Simulation summary

Crystal; Space group; Method; Remark; Electronic thermal conductivity by Wiedemann Franz at 300 K [W/(m K)]; Bulk over shear modulus; Longitudinal sound speed [km/s]; Transverse sound speed [km/s]; Mean sound speed [km/s]; Debye temperature [K]; Minimum lattice thermal conductivity [W/(m K)]; observed
tetragonal ordered SrMg0.5Zn3.5; P-4m2; r²SCAN; metallic, and in good metals electrons carry most of the heat; 35; 2.21; 3.95; 2.10; 2.34; 253; 0.60; -
hexagonal YRu3B2; P6/mmm; r²SCAN; metallic, and in good metals electrons carry most of the heat; 20; 2.12; 6.63; 3.57; 3.98; 503; 1.4; Debye temperature = 420 K (polycrystal, calorimetric, low-temperature heat capacity)
Zr2TiCu; P4/mmm; r²SCAN; metallic, and in good metals electrons carry most of the heat; 17; 2.34; 5.20; 2.71; 3.03; 340; 0.84; -
cubic Laves phase CuBe2; -; r²SCAN; metallic, and in good metals electrons carry most of the heat; 150; 1.03; 8.08; 5.25; 5.76; 829; 2.4; -